Simulation summary

Compound  Space group  Case  Functional  Result  experiment
monoclinic HgZnCd2Mg2Te6  C2  biaxially strained by -0.5% in the (100) plane  r²SCAN  cell parameter a 6.500 Å; unit cell dimension b 19.23 Å; lattice constant c 6.428 Å; crystallographic density D_x 5.395 g/cc; average distance from each atom to its closest neighbor 2.747 Å; shortest bond length from Cd to its first coordination sphere 2.822 Å  -
tetragonal Sn2CoSr2O7  P-42_1m  -  PBE+U  cell parameter a 8.500 Å; lattice constant c 5.705 Å  -
orthorhombic Al3Ni2Pt  Fmm2  +1.2% uniaxial strain parallel to [100]  r²SCAN  cell parameter a 4.795 Å; unit cell dimension b 8.250 Å; lattice constant c 8.142 Å; crystallographic density D_x 8.113 g/cc; average distance from each atom to its closest neighbor 2.425 Å; shortest bond length from Al to its first coordination sphere 2.421 Å  -
tetragonal Mo2N  I4_1/amd  -  GGA-PBEsol  cell parameter a 4.216 Å; lattice constant c 7.958 Å; crystallographic density D_x 9.669 g/cc; average distance from each atom to its closest neighbor 2.074 Å; shortest bond length from Mo to its first coordination sphere 2.074 Å; d_max from Mo to its first coordination shell 2.110 Å  a = 4.21, c = 8.06 Å (tetragonal), density = 9.3 g/cm³ (β, tetragonal)
hexagonal CoY5Sb3  P6_3/mcm  -  GGA-PBE  cell parameter a 9.077 Å; lattice constant c 6.450 Å  -
ZrTiO4  P-4m2  at 6 GPa  GGA-PBEsol  cell parameter a 3.457 Å; lattice constant c 5.064 Å; crystallographic density D_x 5.572 g/cc; average distance from each atom to its closest neighbor 1.982 Å; shortest bond length from Zr to its first coordination sphere 2.011 Å; d_max from Zr to its first coordination shell 2.011 Å  ZrTiO4 (orthorhombic, Pbcn) at ambient pressure: density = 5.15 g/cm³ (theoretical density from unit cell)
mitrofanovite Pt3Te4  -  biaxially strained by -0.8% in the (0001) plane  PBE+D3(BJ)  cell parameter a 3.973 Å; lattice constant c 35.18 Å; crystallographic density D_x 11.35 g/cc; average distance from each atom to its closest neighbor 2.642 Å; shortest bond length from Te to its first coordination sphere 2.609 Å; d_max from Te to its first coordination shell 2.687 Å  unstrained Pt3Te4 (trigonal layered mitrofanovite, R-3m): a = 3.99, c = 35.4 Å (single crystal, hexagonal setting, synchrotron X-ray diffraction)
half-Heusler CoTiSb  -  biaxially strained by -1% in the (111) plane  GGA-PBEsol  cell parameter a 5.796 Å; crystallographic density D_x 7.799 g/cc; average distance from each atom to its closest neighbor 2.499 Å; shortest bond length from Ti to its first coordination sphere 2.496 Å; d_max from Ti to its first coordination shell 2.550 Å; strain perpendicular to the (111) plane 0.876 %  unstrained CoTiSb (C1b half-Heusler, F-43m): a = 5.883 Å (X-ray powder diffraction)
monoclinic Ge8SSe7  Cm  biaxially strained by +0.8% in the (001) plane  rev-vdW-DF2  cell parameter a 8.858 Å; unit cell dimension b 7.779 Å; lattice constant c 10.88 Å; crystallographic density D_x 5.165 g/cc; average distance from each atom to its closest neighbor 2.555 Å; shortest bond length from S to its first coordination sphere 2.448 Å  -
hexagonal Al5Cr  P6_322  -  GGA-PBE  cell parameter a 4.829 Å; lattice constant c 8.758 Å; crystallographic density D_x 3.509 g/cc; average distance from each atom to its closest neighbor 2.712 Å; shortest bond length from Cr to its first coordination sphere 2.706 Å; d_max from Cr to its first coordination shell 2.788 Å  -
rhombohedral Ge5Si3  R3m  -  DFT-LDA  cell parameter a 3.917 Å; lattice constant c 76.68 Å; crystallographic density D_x 4.375 g/cc; average distance from each atom to its closest neighbor 2.386 Å; shortest bond length from Si to its first coordination sphere 2.349 Å; d_max from Si to its first coordination shell 2.392 Å  -
Cs3Cu8Se6  C2/m  +0.5% biaxial strain in the (001) plane  GGA-PBEsol  cell parameter a 18.88 Å; unit cell dimension b 3.996 Å; lattice constant c 10.36 Å; crystallographic density D_x 6.205 g/cc; average distance from each atom to its closest neighbor 2.585 Å; shortest bond length from Cu to its first coordination sphere 2.349 Å  Cs3Cu8Se6 (C2/m): a = 19.076, b = 4.078, c = 10.449 Å (diffraction, on the paper's own axes)